Calculated properties

compound  space group  system  theory  remark  result  measured
ZnAl$_{10}$O$_{16}$(10$\bar{1}$1)  R3m  -  r2SCAN+rVV10  may be polar  surface energy 1.96 J/m²  -
Ta$_8$Ir  R$\bar{3}$  slab: large  r²SCAN  -  adsorption energy of H by r2SCAN -1.133 eV  -
Ga(IO$_3$)$_3$  P6$_3$  -  r²SCAN  -  density 5.15 g/cm³; energy above competing phases -44 meV/atom; cohesive energy 3.10 eV/atom  -
Sr$_3$GaGe$_3$  Imm2  -  r2SCAN+rVV10  -  density 4.87 g/cm³; energy above competing phases 21 meV/atom; cohesive energy 3.69 eV/atom; states at Fermi level 0.38 per eV per atom  -
Lu$_{16}$Cu$_{15}$CrO$_{48}$  P1  -  r2SCAN+U  the magnetic order is undecided  largest atomic moment 1.62 μB; magnetisation 0.04 T; lead of parallel spins over the best other order 0.0 meV per magnetic atom  -
luzonite Ga$_3$AlAs$_4$  P$\bar{4}$3m  -  r²SCAN  -  formation energy -0.49 eV per atom  -
TaSi$_{15}$B$_8$P$_8$(221)  C2  -  r²SCAN  may be polar  surface energy 1.56 J/m²  -
NZP-type RbZr$_2$(AsO$_4$)$_3$  -  -  DD-RSH-CAM with spin-orbit coupling  -  calculated excess of the least direct gap over the band gap by DD-RSH-CAM 0.00 eV  -
InGeTe$_3$  P$\bar{3}$1m  -  r2SCAN+rVV10  -  calculated least direct gap 0.97 eV  -
Pt$_2$AlCrO$_8$  Immm  -  r2SCAN+U  -  density 8.24 g/cm³; energy above competing phases 9 meV/atom; states at Fermi level 0.36 per eV per atom  -
Co$_2$Al$_5$  P6$_3$/mmc  -  r²SCAN  -  bulk modulus 139 GPa  -
Ba$_3$CoO$_5$  I4/mcm  O interstitial  r2SCAN+U  -  binding energy of one added O atom 0.57 eV; volume that one added O atom takes up 13.2 Å³; change of the cell's net moment with one O atom added 0.00 μB; size of the change of volume on adding one O atom 13.15 Å³  -
CoIn$_8$Ga$_7$Sb$_{16}$  I$\bar{4}$2m  -  r2SCAN+rVV10  -  shear modulus 23 GPa; Young's modulus 61 GPa  -
Ba2La2Se5  Cmcm  -  r²SCAN  -  magnetic moment 0.00 μB per atom  -
RbSc$_3$Te$_4$  P6$_3$/mmc  -  r²SCAN  -  shear modulus 24 GPa; Young's modulus 60 GPa  -
double perovskite Ca$_2$MgTeO$_6$  -  -  HSE06  -  calculated least direct gap 5.42 eV  -
cotunnite (PbCl$_2$)  -  -  r2SCAN+rVV10  -  bulk modulus 33 GPa  bulk modulus = 34 GPa (powder, high-pressure XRD equation of state)
Sr$_3$PdSb$_2$  Pnma  carriers: electrons  HSE06  -  electron mass in HSE06, in the lightest direction 0.44 mₑ; electron mass in HSE06, in the heaviest direction 1.77 mₑ; assured density-of-states mass of the electrons in HSE06 1.08 mₑ; complexity factor of the electrons in HSE06 2.2; assured complexity factor of the electrons in HSE06 2.2; least vertical distance from the electrons' band to the next, near its edge, in HSE06 0.00 eV  -
Pb3GeO5  P21  -  r²SCAN  -  density 8.28 g/cm³; energy above competing phases -3 meV/atom; cohesive energy 4.42 eV/atom  -
PdBe2  Fddd  -  r²SCAN  -  formation energy -0.41 eV per atom  -
Ti$_2$MoZn(001)  P4/mmm  -  the study of adsorption in HSE06+D4 (starting from r2SCAN's structures)  -  adsorption energy of CO by HSE06+D4 -3.54 eV  -
rhombohedral ErOF  -  -  r²SCAN  -  shear modulus 74 GPa; Young's modulus 191 GPa  -
FeCo$_3$(111)  Pm$\bar{3}$m  -  r²SCAN  -  adsorption energy of H2O by r2SCAN -0.65 eV; adsorption energy of NH3 by r2SCAN -1.09 eV; adsorption energy of H2O less that of NH3 by r2SCAN 0.442 eV  -
Ba3Al2Sn2  Immm  -  PBEsol  -  magnetic moment 0.00 μB per atom  -
Sc$_3$Bi$_2$Te  C2/m  -  r²SCAN  -  bulk modulus 64 GPa  -
Sc$_4$Te$_4$Se(001)  C2/m  -  r2SCAN+rVV10  -  work function 4.40 eV  -
CsCu$_2$Ti$_2$Te$_8$  Cm  -  r2SCAN+rVV10  -  magnetic moment 0.00 μB per atom  -
CdInAlO4  Imma  -  r²SCAN  -  shear modulus 62 GPa; Young's modulus 165 GPa  -
Ag$_2$CdSiTe$_2$Se$_2$  C2  -  r2SCAN+rVV10  -  binding energy of a hydrogen-like donor 13.3 meV; orbital radius of a hydrogen-like donor 49.3 Å; static permittivity that screens a point charge 11.0  -
2H delafossite AgInO$_2$  -  -  HSE06  -  calculated least direct gap 2.57 eV; calculated band gap with spin-orbit coupling 1.66 eV  AgInO2 (3-layer polytype, R-3m): smallest direct gap = 3.0 eV (powder, diffuse reflectance), band gap = 2.05 eV (powder, diffuse reflectance)
AuSn$_7$Ge$_{16}$O$_{48}$(001)  C2  -  r²SCAN  -  surface energy 0.77 J/m²  -
AgHg$_2$InS$_4$  Cm  -  r²SCAN  -  shear modulus 14 GPa; Young's modulus 39 GPa  -